Simulation summary

Zr3NbPd4Ga4 (Cm) / r2SCAN / calculated band gap: 0.00 eV
Sn$_2$TiHfC$_4$ (P3m1, no. 156), -3% (11$\bar{2}$0) biaxial strain / r2SCAN (remark: without LO-TO splitting) / highest zone-center phonon: 769 cm-1
Sc$_2$TeSe$_3$ (P1, no. 1) / r2SCAN (remark: doubtful: the gap is so narrow that the bands may be inverted) / electron effective mass: 0.47 m_e
Sr4SnSe5 (R-3m) / PBEsol / electron effective mass: 0.27 m_e
Sr₂OBrI (C2/m, no. 12) / r2SCAN (remark: doubtful) / hole mass (harmonic mean over directions): 3.567 m_e
Ga$_2$In$_3$P$_3$As$_2$ (Imm2, no. 44), +2% (001) biaxial strain, out-of-plane dimension fixed / HSE06 / mean distance to the nearest neighbour: 2.520 Å / shortest distance from In to its first shell of neighbours: 2.574 Å / longest distance from In to its first shell of neighbours: 2.641 Å
CdMg$_3$TeS$_3$ (R3m, no. 160) / r2SCAN / mean electronic relative permittivity: 4.548 / long-wavelength refractive index (mean over directions): 2.132 / birefringence (extraordinary less ordinary index): 0.025
TlPdPt (C2/m, no. 12) / PBEsol / density of states within about 0.2 eV of the Fermi level: 0.333 states/eV per atom / shear modulus (Hill average): 42.20 GPa / Young's modulus (Hill average): 116.6 GPa / Poisson's ratio (Hill average): 0.382 / longitudinal speed of sound in a polycrystal: 3.660 km/s / transverse speed of sound in a polycrystal: 1.600 km/s
AlIn$_6$N$_6$Sb (R3m, no. 160) / PBEsol / density: 6.554 g/cm³ / mean distance to the nearest neighbour: 2.148 Å / lattice constant a: 3.424 Å / lattice constant c: 68.98 Å / mean distance from the N site to its 4 nearest neighbours: 2.115 Å
MgBaAsF (P4/nmm, no. 129) / PBEsol (remark: doubtful) / lattice thermal conductivity along the c axis at 300 K: 2.566 W/(m K)
Cu$_3$Rh$_2$IrMg$_6$ (C2/m, no. 12), at 12 GPa / r2SCAN / lowest optical phonon at the zone centre (negative if imaginary): 69.40 cm⁻¹
SnGe$_3$S$_8$ (C2/m, no. 12) / BEEF-vdW / formation energy: -0.27 eV/atom
Al$_2$B$_4$N$_3$P$_3$ (C222, no. 21) / CAM-B3LYP / calculated band gap: 3.95 eV
MnP-type IrSi (Pnma) / PBEsol / formation energy: -0.73 eV/atom [expt.: formation enthalpy -134 kJ/mol (298 K)]
RuGe (P6/mmm), on the lattice of FeGe / HSE06 / calculated band gap: 0.00 eV [expt.: unstrained RuGe (B20 cubic, P213): band gap 0.15 eV (ceramic, electrical resistivity)]
Sn$_3$Ge$_2$Pb$_7$ (Cm, no. 8) / r2SCAN / density: 7.311 g/cm³ / mean distance to the nearest neighbour: 2.806 Å / lattice constant a: 15.74 Å / lattice constant b: 4.674 Å / lattice constant c: 13.38 Å / β of the conventional cell: 115.7 °